compound & symmetry & method & volume [Å^3/atom] & measured \\
\hline
BaZnSe$_{2}$O$_{6}$ & P$\bar{1}$ & GGA-PBE & 23 & - \\
PON & P2$_{1}$2$_{1}$2$_{1}$ & r²SCAN & 12 & - \\
PtMnSi & Pnma & r²SCAN & 14 & - \\
Ta$_{3}$Zr$_{2}$Si$_{4}$ & P2$_{1}$/c & r²SCAN & 16 & - \\
Li2HfAs2 & P-3m1 & r²SCAN+rVV10 & 18 & - \\
SrLaRu4As4 & C2/m & GGA-PBEsol & 19 & - \\
IrNi$_{3}$Mn$_{3}$Mg & R$\bar{3}$m & r²SCAN & 13 & - \\
HgAu$_{2}$P$_{2}$ & Cmcm & r²SCAN+rVV10 & 21 & - \\
PbBa$_{2}$I$_{6}$ & P$\bar{3}$ & vdW-DF-cx & 40 & - \\
HfMn3Rh4 & P4/mmm & r²SCAN & 15 & - \\
WGaGdO$_{6}$ & P321 & r²SCAN+U & 12 & - \\
NaCl-type RbI & - & GGA-PBE & 52 & volume 49.21 Å³/atom (diffraction) \\
SnGeSe$_{2}$ & Pmn2$_{1}$ & r²SCAN+rVV10 & 25 & - \\
Ca$_{2}$KIO$_{6}$ & P$\bar{3}$1m & GGA-PBE & 20 & - \\
Li2BeH4 & P21/c & r²SCAN & 9 & - \\
Sc$_{4}$MgTl$_{2}$S$_{8}$ & P2/m & r²SCAN+rVV10 & 22 & - \\
NiNaAsO$_{4}$ & R$\bar{3}$ & r²SCAN+U & 13 & - \\
Pt2CrO6 & C2/m & r²SCAN+U & 11 & - \\
SrICl & P$\bar{6}$2m & r²SCAN+rVV10 & 30 & - \\
Ti2NbAl & Fm-3m & GGA-PBE & 17 & - \\
ZnFe5O8 & F-43m & r²SCAN+U & 11 & - \\
Sc5TiGa3 & P6322 & GGA-PBE & 20 & - \\
YbOBr & Pmmn & r²SCAN+D4 & 23 & YbOBr (P4/nmm): volume 19.84 Å³/atom (diffraction) \\
LiI & Cmcm & r²SCAN+rVV10 & 30 & LiI (Fm-3m): volume 27.00 Å³/atom (diffraction) \\